PBE0@PBE predicts that NaBiHf2O6 (space group P4/mmm) (at 10 GPa) has a calculated smallest valence-to-conduction band gap at the same k-point of 4.950 eV. GLLB-SC predicts that ZnSnO3 (space group R32) (under biaxial strain of -1.2% in the (0001) plane) has a calculated smallest valence-to-conduction band gap at the same k-point of 2.837 eV. Experiment gives unstrained ZnSnO3 (R-3) an optical gap of 3.7 eV (at an unstated temperature, by optical absorption). DFT-LDA gives MgAl2S2Se2 (space group I41md) a calculated smallest valence-to-conduction band gap at the same k-point of 1.668 eV. GW (G0W0 from PBE) gives ScCu2InO4 (space group P-3m1) a calculated smallest valence-to-conduction band gap at the same k-point of 2.234 eV. GGA-PBE predicts that AgLaNCl (space group R3m) has a calculated smallest valence-to-conduction band gap at the same k-point of 2.402 eV. DFT-LDA gives In2GeSiO7 (space group Cm) (+2.4% biaxial strain in the (010) plane) a calculated smallest valence-to-conduction band gap at the same k-point of 1.963 eV. HSE06@PBE gives Cd4HgS2Te3 (space group Cm) (+2% biaxial strain in the (100) plane) a calculated smallest valence-to-conduction band gap at the same k-point of 0.749 eV. HSE predicts that a sheet of TiBr2 has a calculated smallest valence-to-conduction band gap at the same k-point of 0.907 eV.